First-principles data

- MgHg2O3 (space group Cmc21): PBE volume 16.2 Å³/atom
- L12 Pt3Ag, biaxial ε∥ = +1%, (110) plane: PBEsol volume 15.4 Å³/atom; vs experimental value: unstrained Pt3Ag (Pm-3m): volume = 14.83 Å³/atom (diffraction)
- orthorhombic CSi7 (space group No. 38): r2SCAN volume 17.4 Å³/atom
- cubic Cu4Zn4AsP3 (space group No. 215), biaxial ε∥ = -1.5%, (001) plane: r2SCAN+rVV10 volume 15.0 Å³/atom
- tetragonal AlBAs2 (space group No. 115): PBE volume 18.5 Å³/atom
- Co3PtPd8Ni4 (space group R3m), at 4 GPa: CHGNet 0.3.0 (machine-learned potential) volume 13.4 Å³/atom
- tetragonal Sr2AsF (space group No. 123), biaxial ε∥ = -1%, (001) plane: PBEsol volume 25.0 Å³/atom
- monoclinic In3P2As (space group No. 8), Cm-type order, 50% pairs of dissimilar atoms: PET-OMAD-S (machine-learned potential) volume 26.3 Å³/atom
- trigonal SnSTe (space group No. 156), ε_[0001] = +1%, uniaxial: r2SCAN+D3(BJ) volume 27.5 Å³/atom
- trigonal ordered Ge0.75Si0.25 (space group No. 164), biaxial ε∥ = -1%, (11-20) plane: LDA volume 21.3 Å³/atom
- hexagonal NiCoIn (space group No. 194): PET-OMat-S (machine-learned potential) volume 14.0 Å³/atom
- rhombohedral HfNb2TaC4 (space group No. 160): PET-OMat-S (machine-learned potential) volume 11.6 Å³/atom